{"formula": "SrLaAg2P2", "sg": "P-3m1", "xc": "optPBE-vdW", "formation energy [eV atom⁻¹]": -0.82}
{"formula": "HfTiMoPd", "sg": "P4mm", "xc": "HSE06", "average volume per atom [Å3/atom]": 16.9}
{"formula": "SrMg5As4", "sg": "P-3m1", "case": "in the SrMg5P4 lattice", "xc": "HSE06", "theoretical E_g [eV]": 1.62}
{"formula": "Zr2S2SeTe", "sg": "P3m1", "case": "in the Pt2S2SeTe lattice", "xc": "r2SCAN+rVV10", "DOS within ~0.2 eV of E_F [states/eV per atom]": 0.176}
{"formula": "LaSeO3F", "sg": "P-1", "case": "-1.5% strain applied along the [001] axis", "xc": "SevenNet-0 (machine-learned potential)", "strain energy E_s [meV/atom]": 1.760, "uniaxial stress (+ tensile, − compressive) [GPa]": -1.929}
{"formula": "RbLi2CuS2", "sg": "I4/mmm", "xc": "optB88-vdW", "average volume per atom [Å3/atom]": 22.0}
{"formula": "SrNi2Cd", "sg": "R-3m", "xc": "HSE06", "remark": "doubtful", "average band velocity magnitude at E_F [10⁵ m/s]": 6.858}
{"formula": "Ag2CuIn", "sg": "F-43m", "xc": "HSEsol", "theoretical E_g [eV]": 0.00}
{"formula": "CsInSe", "sg": "Cmcm", "xc": "r2SCAN", "G_H [GPa]": 6.71, "Hill Young's modulus E_H [GPa]": 18.25, "Poisson's ratio (Voigt–Reuss–Hill average)": 0.359, "polycrystalline longitudinal sound velocity [km/s]": 2.491, "isotropic aggregate V_S [km/s]": 1.167, "Debye temperature from elastic constants [K]": 117.7}
{"formula": "NaDyS2", "sg": "R-3m", "xc": "PBEsol", "DOS within ~0.2 eV of E_F [states/eV per atom]": 1.471, "average band velocity magnitude at E_F [10⁵ m/s]": 0.460, "spin polarization near E_F [%]": -100, "maximum spin magnetic moment on a single atom [μ_B]": 4.821}
{"formula": "MoPt", "sg": "P21/m", "xc": "HSE06", "remark": "doubtful: it includes the strain energy of another functional's geometry", "formation energy [eV atom⁻¹]": -0.19}
{"formula": "Cd2HgZn3Se6", "sg": "P3m1", "xc": "PBEsol", "remark": "without LO-TO splitting", "highest-frequency Γ mode without LO–TO splitting [cm-1]": 232}
{"formula": "AgIn", "sg": "I41/amd", "xc": "rVV10", "DOS within ~0.2 eV of E_F [states/eV per atom]": 0.332, "average band velocity magnitude at E_F [10⁵ m/s]": 11.31}
{"formula": "ordered Hf0.5Zr0.5H2", "sg": "P4/mmm", "xc": "PBEsol", "DOS within ~0.4 eV of E_F [states/eV per atom]": 0.205, "maximum phonon frequency at Γ (simulation cell) [cm-1]": 1354, "alloy formation enthalpy from the I4/mmm parent compounds ZrH2 and HfH2 [meV/atom]": -1.555}
{"formula": "Ag2ZnSiO4", "sg": "Pc", "case": "+1% strain applied along the [001] axis", "xc": "r2SCAN+D3(BJ)-ATM", "average volume per atom [Å3/atom]": 12.9, "observed": "unstrained Ag2ZnSiO4 (Pc): volume 12.98 Å³/atom (diffraction)"}
{"formula": "BaZn2PtAu", "sg": "I4mm", "xc": "MACE-MPA-0 (machine-learned potential)", "formation energy [eV atom⁻¹]": -0.57}